Simulation summary

When CuGaF4 (space group R-3m) is calculated with DFT-PBEsol, the highest spin moment of any atom is 0.101 Bohr magnetons.
We ran DFT-PBE on In2N5Sc2Y (space group Imm2, #44) (under uniaxial strain of +1% in the [100] direction, other dimensions fixed) (remark: doubtful) and found that its hole eff. mass (directional harmonic avg.) is 0.574 m_e.
When Al4Ga3InN8 (space group Cm, #8) is calculated with DFT-r2SCAN, the V/N is 11.4 A^3/atom.
We ran PET-MAD-S 1.6 (machine-learned potential) on an isolated sheet of lead selenite (PbSeO3) (-0.75% equibiaxial in-plane strain) and found that its elastic strain energy is 0.360 meV atom⁻¹ and its average in-plane stress (tensile positive) is -0.196 N/m.
We ran DFT-PBEsol on Ge6Nb5Ti5 (space group Amm2, #38) (+1.2% axial strain in the [100] direction) and found that its first-shell Ge bond distance (max.) is 3.184 Å and its average lateral strain is -0.200 %.
When Nb4AlSiC2 (space group Pm) (at 20 GPa) is calculated with CHGNet 0.3.0 (machine-learned potential), the V/N is 13.0 A^3/atom.
We ran DFT-r2SCAN on Al4CdO8Zn (space group F-43m, #216) and found that its calculated density is 4.905 g/cm3, its average nearest-neighbor distance is 1.936 Å, its a-axis length is 8.243 Å and its ⟨d_NN⟩ (Al site, 6-fold coordination) is 1.928 Å.
We ran PBE+D3(BJ) on MoS2Se2W (space group P-6m2, #187) and found that its elastic stiffness constant C13 is 11.90 GPa, its elastic stiffness constant C33 is 66.25 GPa, its elastic stiffness constant C44 is 21.95 GPa and its polycrystalline Poisson's ratio ν (Hill average) is 0.200.
We ran DFT (LDA) on GeO4Zr (space group P2_1/m, #11) and found that its V/N is 10.8 A^3/atom. Measurements on GeO4Zr (I41/a) find a volume of 10.41 Å³/atom (diffraction).
We ran DFT (LDA) on Te3V2 (space group R-3, #148) and found that its formation enthalpy is -0.26 eV/atom.
We ran MACE-MPA-0 (machine-learned potential) on CrN2W (space group P6_3/mmc, #194) and found that its V/N is 9.4 A^3/atom.
When LiGaS2 (space group P3m1) is calculated with DFT-PBEsol, the lowest zone-centre optic mode frequency (negative when imaginary) is 71.75 1/cm.
We ran DFT-PBEsol on ordered Mg0.5Zn0.5Se (space group P4/mmm, #123) ([110]–[001] shear strain: +2.25%) and found that its elastic strain energy is 1.259 meV atom⁻¹ and its τ_shear is 0.889 GPa.
We ran rigid-ion Morse (force field) on ideal beta-cristobalite germania (space group Fd-3m, #227) (under biaxial strain of -1% in the (110) plane) and found that its V/N is 20.6 A^3/atom. When unstrained GeO2 (P42/mnm) is measured, the volume is 9.26 Å³/atom (diffraction).
When C5Hf2Ti2W (space group R3m, #160) (+2.25% axial strain in the [1-100] direction) is calculated with DFT-PBEsol, the a-axis length is 3.182 Å, the unit-cell edge length c is 38.16 Å, the calculated density is 10.51 g/cm3, the average nearest-neighbor distance is 2.197 Å, the minimum distance from W to its nearest neighbors is 2.177 Å and the first-shell W bond distance (max.) is 2.214 Å.
When Cl6K3Sc (space group Fm-3m, #225) is calculated with DFT-PBEsol, the calculated E_g (direct) is 4.091 eV.
We ran Stillinger-Weber (force field) on Cd5HgS3Se3 (space group P3m1, #156) (remark: without LO-TO splitting) and found that its highest optical phonon frequency at Γ is 370 1/cm.
We ran rSCAN on Pd2Ge (space group P63/mmc) (at 10 GPa) and found that its DOS near E_F (about ±0.2 eV) is 0.426 states/eV per atom.
We ran DFT-PBE on InGa3P4 (space group Cm) (+2.4% biaxial strain in the (100) plane) and found that its conduction-band effective mass is 0.07 m_e.
When Bi4SnTe7 (space group P-3m1, #164) (+3.6% (0001) biaxial strain, out-of-plane dimension fixed) is calculated with vdW-DF-C09 (remark: doubtful: the gap is so narrow that the bands may be inverted), the hole eff. mass (directional harmonic avg.) is 0.125 m_e.
We ran PET-OMat-S (machine-learned potential) on GaIn2P3 (space group P3m1, #156) and found that its V/N is 24.6 A^3/atom.
We ran DFT-PBEsol on an isolated sheet of zirconium nitride bromide (ZrNBr) and found that its calculated VBM–CBM gap is 1.78 eV.
When CaHf2O6Pb (space group Pmm2, #25) is calculated with SevenNet-0 (machine-learned potential), the formation enthalpy is -2.97 eV/atom.
When BaCaHfO6Zr (space group I-4, #82) is calculated with PBE0@PBE, the calculated VBM–CBM gap is 6.42 eV.
When wurtzite indium(III) nitride (under biaxial strain of +2% in the (0001) plane) is calculated with PBE+D3, the V/N is 16.6 A^3/atom. When unstrained InN (P63mc) is measured, the volume is 15.39 Å³/atom (diffraction).
We ran revPBE on AlMn3 (space group I4/mmm, #139) (same cell size and shape as Mn3Ga) and found that its DOS near E_F (about ±0.2 eV) is 0.797 states/eV per atom, its average v_F is 2.686 10⁵ m/s, its spin polarization near E_F is -58.64 % and its highest spin moment of any atom is 3.227 Bohr magnetons.
When anatase hafnia (space group I4_1/amd, #141) ([110]–[001] shear strain: +1.2%) is calculated with PET-OMat-S+D3(BJ) (machine-learned potential), the elastic strain energy is 0.181 meV atom⁻¹ and the τ_shear is 0.327 GPa.
We ran HSE06@PBE on LuO3Y (space group P-3m1, #164) (under biaxial strain of +1% in the (0001) plane) and found that its calculated VBM–CBM gap is 6.04 eV.
We ran DFT (LDA) on V2WTiO8 (space group Pm) (remark: doubtful: it includes the strain energy of another functional's geometry) and found that its formation enthalpy is -2.88 eV/atom.
We ran DFT-PBEsol on Ag4Cu3In3 (space group Amm2, #38) (pressure: 5 GPa) and found that its a-axis length is 4.582 Å, its lattice parameter b is 2.885 Å, its unit-cell edge length c is 24.38 Å, its calculated density is 9.963 g/cm3, its average nearest-neighbor distance is 2.724 Å and its minimum distance from In to its nearest neighbors is 2.658 Å.
We ran HSE06@PBE on Ca2HfZrO6 (space group P4/mmm) and found that its calculated E_g (direct) is 5.756 eV.
We ran DFT-PBE on wurtzite indium(III) arsenide and found that its G_H is 24.44 GPa, its polycrystalline Young's modulus (Hill) is 62.74 GPa, its elastic stiffness constant C11 is 83.49 GPa, its elastic stiffness constant C12 is 35.44 GPa, its elastic stiffness constant C13 is 25.00 GPa and its elastic stiffness constant C33 is 97.48 GPa. In experiments on InAs (F-43m), the shear modulus is 29.5 GPa (isotropic average of measured elastic constants) and the Young's modulus is 74 GPa.